DFT results

MACE-MPA-0 (machine-learned potential) predicts that PdRh<sub>2</sub>O<sub>4</sub> [Fd-3m] has a longitudinal acoustic velocity (polycrystalline average) of 5.007 km/s, a S-wave velocity of the polycrystalline material of 1.385 km/s and a Θ<sub>D</sub> (elastic) of 204.6 K.
PET-OMat-S (machine-learned potential) gives cubic CaTiO<sub>3</sub> a longitudinal acoustic velocity (polycrystalline average) of 8.962 km/s, a S-wave velocity of the polycrystalline material of 5.132 km/s and a Θ<sub>D</sub> (elastic) of 746.6 K. In experiments on CaTiO3 (Pnma), the Debye temperature is 750 K (calorimetric, from low-temperature heat capacity). In experiments on CaTiO3 (orthorhombic, Pnma), the longitudinal speed of sound is 8.84 km/s (polycrystal). In experiments on CaTiO3 (perovskite, Pnma), the transverse speed of sound is 5.07 km/s (isotropic aggregate value).
MACE-MPA-0 (machine-learned potential) gives SrMnO3 [Pm-3m] (at 4.5 GPa) a longitudinal acoustic velocity (polycrystalline average) of 6.945 km/s, a S-wave velocity of the polycrystalline material of 4.084 km/s and a Θ<sub>D</sub> (elastic) of 600.9 K.
PET-OMat-S (machine-learned potential) predicts that Fe [Fm-3m] has a longitudinal acoustic velocity (polycrystalline average) of 5.184 km/s, a S-wave velocity of the polycrystalline material of 3.334 km/s and a Θ<sub>D</sub> (elastic) of 500.5 K. In the lab, Fe (Im-3m) shows a transverse speed of sound of 3.2 km/s (isotropic average) and a Debye temperature of 467 K (bulk Fe, approximate value). In the lab, Fe (phase not stated) shows a longitudinal speed of sound of 5950 m/s, or 5.95 km/s (polycrystal, 293 K, isotropic, unbounded solid).
MACE-MPA-0 (machine-learned potential) predicts that Ca<sub>2</sub>OsH<sub>6</sub> [Fm-3m] has a longitudinal acoustic velocity (polycrystalline average) of 4.907 km/s, a S-wave velocity of the polycrystalline material of 2.930 km/s and a Θ<sub>D</sub> (elastic) of 439.0 K.
PET-OMat-S (machine-learned potential) predicts that B3 BeSe has a longitudinal acoustic velocity (polycrystalline average) of 5.875 km/s, a S-wave velocity of the polycrystalline material of 3.557 km/s and a Θ<sub>D</sub> (elastic) of 452.0 K.
r2SCAN gives HfZr [R-3m] a longitudinal acoustic velocity (polycrystalline average) of 3.917 km/s, a S-wave velocity of the polycrystalline material of 2.014 km/s and a Θ<sub>D</sub> (elastic) of 236.5 K.
r2SCAN predicts that wurtzite SiGe [P63mc] has a longitudinal acoustic velocity (polycrystalline average) of 6.561 km/s, a S-wave velocity of the polycrystalline material of 3.997 km/s and a Θ<sub>D</sub> (elastic) of 473.1 K.
PBEsol gives B1 ScN a longitudinal acoustic velocity (polycrystalline average) of 9.964 km/s, a S-wave velocity of the polycrystalline material of 6.156 km/s and a Θ<sub>D</sub> (elastic) of 903.9 K. When it is measured, the Debye temperature is 721 K.
PET-OMat-S (machine-learned potential) predicts that NbFeP [F-43m] has a longitudinal acoustic velocity (polycrystalline average) of 6.900 km/s, a S-wave velocity of the polycrystalline material of 3.823 km/s and a Θ<sub>D</sub> (elastic) of 520.8 K.
MACE-MPA-0 (machine-learned potential) gives Nb<sub>6</sub>GaPb [Pm-3] a longitudinal acoustic velocity (polycrystalline average) of 4.752 km/s, a S-wave velocity of the polycrystalline material of 2.573 km/s and a Θ<sub>D</sub> (elastic) of 323.6 K.
MACE-MPA-0 (machine-learned potential) gives Cd<sub>2</sub>SnO<sub>4</sub> [Fd-3m] a longitudinal acoustic velocity (polycrystalline average) of 4.859 km/s, a S-wave velocity of the polycrystalline material of 2.246 km/s and a Θ<sub>D</sub> (elastic) of 309.6 K.
PET-OMat-S (machine-learned potential) gives rock-salt MnTe [Fm-3m] (in the CrTe lattice) a longitudinal acoustic velocity (polycrystalline average) of 3.730 km/s, a S-wave velocity of the polycrystalline material of 1.864 km/s and a Θ<sub>D</sub> (elastic) of 217.3 K. In the lab, unstrained MnTe (P63/mmc) shows a Debye temperature of 166 K (calorimetric, from heat capacity at 80 to 100 K). In the lab, unstrained MnTe (hexagonal, P63/mmc) shows a longitudinal speed of sound of 3.32 km/s (306 K, in 40 kOe magnetic field) and a transverse speed of sound of 1.83 km/s (81 K, in 40 kOe magnetic field).
CHGNet 0.3.0 (machine-learned potential) gives Ag a longitudinal acoustic velocity (polycrystalline average) of 3.110 km/s, a S-wave velocity of the polycrystalline material of 1.300 km/s and a Θ<sub>D</sub> (elastic) of 167.2 K. When Ag (Fm-3m) is measured, the longitudinal speed of sound is 3.65 km/s (polycrystal, 295 K), the transverse speed of sound is 1610 m/s (298 K) and the Debye temperature is 225 K (bulk).
PBE gives ScIn3N4 [Pm-3m] a longitudinal acoustic velocity (polycrystalline average) of 6.417 km/s, a S-wave velocity of the polycrystalline material of 3.693 km/s and a Θ<sub>D</sub> (elastic) of 523.1 K.
PBEsol predicts that Ga<sub>2</sub>AlAs<sub>3</sub> [I-4m2] has a longitudinal acoustic velocity (polycrystalline average) of 5.145 km/s, a S-wave velocity of the polycrystalline material of 2.964 km/s and a Θ<sub>D</sub> (elastic) of 346.0 K.
MACE-MPA-0 (machine-learned potential) gives Al<sub>2</sub>Ni [Fm-3m] a longitudinal acoustic velocity (polycrystalline average) of 6.562 km/s, a S-wave velocity of the polycrystalline material of 3.546 km/s and a Θ<sub>D</sub> (elastic) of 475.6 K.
MACE-MPA-0 (machine-learned potential) gives YZn<sub>2</sub> [Fd-3m] a longitudinal acoustic velocity (polycrystalline average) of 4.194 km/s, a S-wave velocity of the polycrystalline material of 2.395 km/s and a Θ<sub>D</sub> (elastic) of 296.9 K.
PBEsol predicts that MgZn<sub>3</sub>Se<sub>4</sub> [Pm-3m] has a longitudinal acoustic velocity (polycrystalline average) of 4.713 km/s, a S-wave velocity of the polycrystalline material of 2.546 km/s and a Θ<sub>D</sub> (elastic) of 318.6 K.
PBEsol gives alpha′-CoFe a longitudinal acoustic velocity (polycrystalline average) of 6.354 km/s, a S-wave velocity of the polycrystalline material of 3.393 km/s and a Θ<sub>D</sub> (elastic) of 507.9 K.
SevenNet-0 (machine-learned potential) predicts that Pb<sub>2</sub>TiRuO<sub>6</sub> [Fm-3m] has a longitudinal acoustic velocity (polycrystalline average) of 5.090 km/s, a S-wave velocity of the polycrystalline material of 2.141 km/s and a Θ<sub>D</sub> (elastic) of 309.8 K.
PET-OMat-S (machine-learned potential) predicts that SrEu<sub>3</sub>O<sub>4</sub> [Pm-3m] has a longitudinal acoustic velocity (polycrystalline average) of 4.912 km/s, a S-wave velocity of the polycrystalline material of 2.914 km/s and a Θ<sub>D</sub> (elastic) of 375.8 K.
PET-OMat-S (machine-learned potential) gives RbOs2S6 [Fd-3m] a longitudinal acoustic velocity (polycrystalline average) of 4.449 km/s, a S-wave velocity of the polycrystalline material of 2.459 km/s and a Θ<sub>D</sub> (elastic) of 279.2 K.
PBE predicts that cubic HgTe [F-43m] (remark: doubtful) has a longitudinal acoustic velocity (polycrystalline average) of 2.630 km/s, a S-wave velocity of the polycrystalline material of 1.299 km/s and a Θ<sub>D</sub> (elastic) of 130.3 K. As measured, it has a longitudinal speed of sound of 2.76 km/s (298 K) and a Debye temperature of 142 K (sphalerite, 0 K).
optB88-vdW predicts that GeSi<sub>11</sub> [Pmm2] has a longitudinal acoustic velocity (polycrystalline average) of 8.168 km/s, a S-wave velocity of the polycrystalline material of 4.990 km/s and a Θ<sub>D</sub> (elastic) of 597.9 K.
GFN1-xTB (tight binding) predicts that GeSi<sub>9</sub> [Cm] has a longitudinal acoustic velocity (polycrystalline average) of 7.671 km/s, a S-wave velocity of the polycrystalline material of 4.315 km/s and a Θ<sub>D</sub> (elastic) of 508.4 K.
rigid-ion Morse (force field) gives rhombohedral BaTiO<sub>3</sub> (remark: doubtful) a longitudinal acoustic velocity (polycrystalline average) of 6.807 km/s, a S-wave velocity of the polycrystalline material of 3.812 km/s and a Θ<sub>D</sub> (elastic) of 539.7 K. Measurements on BaTiO3 (P4mm) find a longitudinal speed of sound of 5.5 km/s (sample density 5.6 g/cm3) and a transverse speed of sound of 3.03 km/s (density 5.5 g/cm3).
PET-MAD-S 1.6 (machine-learned potential) gives InGaSb<sub>2</sub> [F-43m] a longitudinal acoustic velocity (polycrystalline average) of 3.692 km/s, a S-wave velocity of the polycrystalline material of 2.072 km/s and a Θ<sub>D</sub> (elastic) of 216.2 K.
PET-OMat-S (machine-learned potential) gives half-Heusler ScPtSb a longitudinal acoustic velocity (polycrystalline average) of 4.387 km/s, a S-wave velocity of the polycrystalline material of 2.367 km/s and a Θ<sub>D</sub> (elastic) of 281.8 K.
PBE gives IrCo<sub>2</sub>Al [P4/mmm] a longitudinal acoustic velocity (polycrystalline average) of 5.294 km/s, a S-wave velocity of the polycrystalline material of 2.807 km/s and a Θ<sub>D</sub> (elastic) of 404.9 K.
SevenNet-l3i5 (machine-learned potential) predicts that MgSnAl<sub>4</sub>O<sub>8</sub> [F-43m] has a longitudinal acoustic velocity (polycrystalline average) of 7.063 km/s, a S-wave velocity of the polycrystalline material of 2.693 km/s and a Θ<sub>D</sub> (elastic) of 410.4 K.
rev-vdW-DF2 gives diamond (C) a longitudinal acoustic velocity (polycrystalline average) of 17.91 km/s, a S-wave velocity of the polycrystalline material of 12.15 km/s and a Θ<sub>D</sub> (elastic) of 2209 K. Experiment gives it a longitudinal speed of sound of 17.5 km/s (diamond), a transverse speed of sound of 12.8 km/s (diamond) and a Debye temperature of 2230 K (diamond, low-temperature value).